{"formula": "orthorhombic Ta2MnVPt4", "sg": "No. 65", "xc": "PBEsol", "magnetic moment [μB/atom]": 0.27}
{"formula": "tetragonal GdSeF", "sg": "No. 129", "xc": "HSE06", "magnetic moment [μB/atom]": 2.33}
{"formula": "PrAuSn", "sg": "P63mc", "xc": "HSEsol", "magnetic moment [μB/atom]": 0.67}
{"formula": "EuY2O4I", "sg": "P4/mmm", "case": "on the lattice of EuSb2O4I", "xc": "PBEsol", "magnetic moment [μB/atom]": 0.75}
{"formula": "Cr2CSn", "sg": "P63/mmc", "xc": "r²SCAN", "remark": "doubtful: the run may have ended in a false, metastable or unconverged electronic or spin state", "magnetic moment [μB/atom]": 0.71}
{"formula": "monoclinic TaMn2S6", "sg": "No. 12", "xc": "HSE06", "magnetic moment [μB/atom]": 0.75}
{"formula": "Heusler TaCo2Al", "case": "-2.25% biaxial strain in the (001) plane", "xc": "HSE06", "magnetic moment [μB/atom]": 0.50, "experiment": "unstrained TaCo2Al (Fm-3m): saturation moment per atom = 0.375 μB"}
{"formula": "rhombohedral MoCl3", "sg": "No. 167", "xc": "PBE0", "remark": "not the ground state", "magnetic moment [μB/atom]": 0.75}
{"formula": "VS", "sg": "Cm", "case": "on the lattice of NbS", "xc": "PBEsol", "remark": "doubtful", "magnetic moment [μB/atom]": 0.00}
{"formula": "tetragonal Mn2FeIn", "sg": "No. 123", "xc": "PBEsol", "magnetic moment [μB/atom]": 1.77}
{"formula": "orthorhombic PtCo2NiGe2", "sg": "No. 25", "xc": "PBEsol", "magnetic moment [μB/atom]": 0.23}
{"formula": "tetragonal Sc2CoIn", "sg": "No. 123", "case": "-1.5% biaxial strain in the (100) plane", "xc": "WC", "magnetic moment [μB/atom]": 0.17}